Within LDA, AuGeLa2 [#225] (lattice parameters set to La2ZnGe values) is found to have a calculated band gap of 0.00 eV.
Ge5N8Si [#216] (+1.5% biaxial strain parallel to (111), zero out-of-plane strain) was studied in PBEsol, where its calculated band gap equals 1.72 eV.
Cu2TiS3 [C2/m] was studied in HSE06, where its calculated band gap equals 1.11 eV.
Within PBEsol, Ga2PSb [#156] (+0.5% uniaxial strain parallel to [1-100]) is found to have a calculated band gap of 0.00 eV.
Within MGGAC, BrHIY [#186] (-2% uniaxial strain parallel to [0001]) is found to have a calculated band gap of 3.99 eV.
Within SCAN, Al3As2Ga2P3 [#44] is found to have a calculated band gap of 1.75 eV.
Within B3PW91, AsGa4PSb2 [#25] ([010] axis strained by +1.5%, remaining dimensions unchanged) is found to have a calculated band gap of 0.97 eV.
gamma-indium monoselenide (at p = 2 GPa) was studied in rev-vdW-DF2, where its calculated band gap equals 0.24 eV. When InSe (γ, R3m) at ambient pressure is measured, the band gap is 1.26 eV (single crystal, 300 K, direct).
AlNi7 [#139] was studied in BLYP, where its calculated band gap equals 0.00 eV.
Within MS1, Sr5Mg [P-6m2] is found to have a calculated band gap of 0.00 eV.
Within HSE06+D3(BJ), HfTe3 (hafnium tritelluride) [#11] is found to have a calculated band gap of 0.00 eV.
chalcopyrite MgSiN2 [I-42d] (at 10 GPa) was studied in evGW0@PBEsol, where its calculated band gap equals 5.06 eV. In experiments on MgSiN2 (Pna21) at ambient pressure, the band gap is 5.6 eV (X-ray emission and absorption).
Within RS-DDH, NiRe2O8 [P-3m1] (+2% biaxial strain in the (0001) plane) is found to have a calculated band gap of 5.73 eV.
Ge3O8Si [#12] was studied in HSE06, where its calculated band gap equals 4.40 eV.
TiWSi2 [Pmn21] was studied in HSE06, where its calculated band gap equals 0.00 eV.
Au2GaZr3 [#123] was studied in HSE03+SOC, where its calculated band gap equals 0.00 eV.
Within HSEsol, AsLa3S2 [#71] is found to have a calculated band gap of 0.00 eV.
tetragonal PbTiO3 [P4mm] (+4.5% shear strain between [110] and [001]) was studied in N12-SX, where its calculated band gap equals 3.26 eV.
Within r2SCANh, Al3As2GaP2 [#160] is found to have a calculated band gap of 2.19 eV.
Within DD-r2SCANH, BCl2O3RbZn2 [#155] is found to have a calculated band gap of 8.10 eV. In the lab, it shows an optical gap of 6.26 eV (UV absorption).
ramsdellite-type titanium dioxide (at p = 10 GPa) was studied in HISS, where its calculated band gap equals 5.07 eV. Measurements on TiO2 (phase not stated) at ambient pressure find a band gap of 3.0 eV (bulk).
Ag2CdGeS4 [#121] (-2% uniaxial strain parallel to [100]) was studied in B3LYP, where its calculated band gap equals 1.93 eV. Experiment gives unstrained Ag2CdGeS4 (orthorhombic) a band gap of 2.32 eV.
BaGaPdZn2 [#44] (at p = 2 GPa) was studied in HSE12s, where its calculated band gap equals 0.00 eV.
CsGaSe2 [#15] (at p = 1.5 GPa) was studied in r2SCAN50, where its calculated band gap equals 5.99 eV.
Within PBEsol, As2OZr2 [#12] is found to have a calculated band gap of 0.00 eV.
Within PBEsol, Al3Ir2NiTi3 [#189] (+4.5% biaxial strain parallel to (0001), zero out-of-plane strain) is found to have a calculated band gap of 0.00 eV.
Within r2SCAN+SOC, PdSi2V2 [#71] (lattice parameters set to Ti2PdSi2 values) is found to have a calculated band gap of 0.00 eV.
Within LDA, Sr2CN2I2 [C2/m] (on the lattice of Ba2CN2I2) is found to have a calculated band gap of 3.01 eV.
Within optB86b-vdW, In3SnZn2 [#123] is found to have a calculated band gap of 0.00 eV.
CoPTa4 [#97] was studied in PBEsol+DMFT, where its calculated band gap equals 0.00 eV.
Within PBEsol, AgCuCdSnTe4 [I-4] is found to have a calculated band gap of 0.00 eV.
AgCuSe6Sr2Y2 [#38] was studied in r2SCAN0, where its calculated band gap equals 3.01 eV.